{"compound": "alpha-Cr", "system": "(311) slab, 5.5 Å thick layer", "method": "PET-OMat-S (machine-learned potential)", "surface energy [J/m²]": 3.52, "experiment": "Cr (bcc, Im-3m): mean surface energy = 2.2 J/m²"}
{"compound": "Ba2MgAg3Sn4", "space_group": "P-4m2", "system": "neutral N interstitial, 30-atom cell", "method": "HSEsol", "density of states within about 0.4 eV of the Fermi energy [states/eV per atom]": 0.364}
{"compound": "AuMgSb", "space_group": "F-43m, no. 216", "system": "(110) slab, 6.8 Å thick layer", "method": "r2SCAN", "E_vac − EF [eV]": 4.32}
{"compound": "Br₄MnPb", "space_group": "P2/m, no. 10", "system": "free-standing 2D crystal, 3 layers thick", "method": "HLE16", "largest local spin magnetic moment μ_spin [μ_B]": 4.653}
{"compound": "CaCo2Ga3", "space_group": "Cmcm", "system": "Ge substituting for Ga (9-fold site), 1 in 12", "method": "r2SCAN", "density of states within about 0.4 eV of the Fermi energy [states/eV per atom]": 0.614}
{"compound": "NiPdTaTe₃", "space_group": "P2₁/m, no. 11", "method": "N12", "density of states within about 0.4 eV of the Fermi energy [states/eV per atom]": 0.472}
{"compound": "Pb₇SSe₅Te", "space_group": "Cm, no. 8", "system": "neutral V_Se (site 1 of 5), 42-atom cell, chemical potentials of the pure elements", "method": "PET-OMat-S (machine-learned potential)", "E_f [eV]": 2.04}
{"compound": "Al₂Pt₃", "space_group": "P6₃/mmc, no. 194", "system": "(0001) slab, 13.0 Å thick layer", "method": "r2SCAN+SOC", "remark": "doubtful: it includes the strain energy of another functional's geometry", "surface energy [J/m²]": 1.16}
{"compound": "B₂Ir₅Mg₂Zn", "space_group": "P4/mbm, no. 127", "system": "Pt_Ir (14-fold site), on 1 of 20 sublattice sites", "method": "HSE06", "density of states within about 0.4 eV of the Fermi energy [states/eV per atom]": 0.228}
{"compound": "SrCaPd2Ga4Si2", "space_group": "C2", "method": "r2SCAN", "E_f [eV per atom]": -0.61}
{"compound": "β-OsP4", "space_group": "P-1", "system": "(001) surface, 4.7 Å film", "method": "r2SCAN", "average nearest-neighbor distance ⟨dNN⟩ [Å]": 2.226, "extent of the slab's atomic coordinates along the surface normal [Å]": 4.100, "shortest nearest-neighbor distance [Å]": 2.200}
{"compound": "BeTe₂Zn", "space_group": "Pna2₁, no. 33", "system": "(010) slab, 12.4 Å thick layer", "method": "HSE12", "CBM depth below vacuum [eV]": 2.82}
{"compound": "TaVAl6", "space_group": "P4/mmm", "method": "WC", "density of states within about 0.4 eV of the Fermi energy [states/eV per atom]": 0.242}
{"compound": "CaO₅TeZn", "space_group": "C2/c, no. 15", "method": "MACE-MPA-0 (machine-learned potential)", "E_f [eV per atom]": -1.88}
{"compound": "gamma AlTi", "system": "Ta_Ti, on 1 of 16 sublattice sites", "method": "PBEsol", "density of states within about 0.4 eV of the Fermi energy [states/eV per atom]": 0.862}
{"compound": "ordered KCaP₀.₅As₀.₅", "space_group": "P4mm, no. 99", "system": "neutral Hᵢ, 24-atom cell, chemical potentials of the pure elements", "method": "HSE06", "remark": "doubtful: it includes the strain energy of another functional's geometry", "E_f [eV]": 1.39}
{"compound": "AlCu₂", "space_group": "P-3m1, no. 164", "system": "(10-10) slab, 10.7 Å thick layer", "method": "PBEsol+D3(BJ)", "E_vac − EF [eV]": 4.54}
{"compound": "LaS₂", "space_group": "Pnma, no. 62", "system": "(100) slab, 4.0 Å thick layer", "method": "HSE06", "CBM depth below vacuum [eV]": 2.76}
{"compound": "Ruddlesden-Popper Al₂O₇Sm₂Sr", "method": "r2SCAN", "largest local spin magnetic moment μ_spin [μ_B]": 4.969}
{"compound": "MoNiP", "space_group": "Pnma, no. 62", "method": "PET-OMat-S (machine-learned potential)", "remark": "without LO-TO splitting", "highest-frequency Γ mode without LO–TO splitting [cm^-1]": 388}
{"compound": "SnGe", "space_group": "Cm", "system": "Si substituting for Ge (site 4 of 4), 1 in 16", "method": "r2SCAN", "density of states within about 0.4 eV of the Fermi energy [states/eV per atom]": 0.106}
{"compound": "AlFeMnMoV", "space_group": "R3m, no. 160", "method": "r2SCAN", "lattice parameter a [Å]": 4.077, "lattice parameter c [Å]": 12.95}
{"compound": "I₂SSr₂", "space_group": "C2/m, no. 12", "method": "vdW-DF-C09", "calculated electronic band gap [eV]": 2.77}
{"compound": "CO₂Zr₆", "space_group": "P-31m, no. 162", "system": "(10-10) slab, 4.9 Å thick layer", "method": "r2SCAN", "surface energy [J/m²]": 1.66}
{"compound": "N₄NbTiZr₂", "space_group": "P-6m2, no. 187", "system": "neutral Zr_Nb, 72 atoms per supercell", "method": "PBEsol", "density of states within about 0.4 eV of the Fermi energy [states/eV per atom]": 0.361}
{"compound": "K₂O₄OsRb", "space_group": "I-4m2, no. 119", "method": "LDA+SOC", "calculated electronic band gap [eV]": 0.00}
{"compound": "suredaite (PbS₃Sn)", "system": "(010) slab, 7.8 Å thick layer", "method": "HISS", "calculated Eg^dir [eV]": 3.470, "experiment": "bulk PbS3Sn (orthorhombic, Pnma): band gap = 1.05 eV"}
{"compound": "Ag₄LaMg₅", "space_group": "P4/mmm, no. 123", "method": "PET-MAD-S 1.6 (machine-learned potential)", "compression modulus [GPa]": 53}
{"compound": "LaYS3", "space_group": "P21/m", "system": "P substituting for S (5-fold site), 1 in 24", "method": "r2SCAN", "total magnetic moment per cell [μ_B]": 1, "largest local spin magnetic moment μ_spin [μ_B]": 0.521}
{"compound": "CsCl-type PdMg", "space_group": "Pm-3m", "method": "r2SCAN", "volume [Å^3/atom]": 15.7, "experiment": "volume = 15.19 Å³/atom (diffraction)"}
{"compound": "In7AlP4As4", "space_group": "Pm", "system": "neutral In vacancy (site 7 of 7), 32-atom cell, from the pure elements", "method": "PBEsol", "remark": "doubtful", "E_f [eV]": 3.67}
{"compound": "OS₂Sb₂", "space_group": "Cmc2₁, no. 36", "system": "(110) slab, 3.7 Å thick layer", "method": "vdW-DF-cx", "calculated electronic band gap [eV]": 1.50}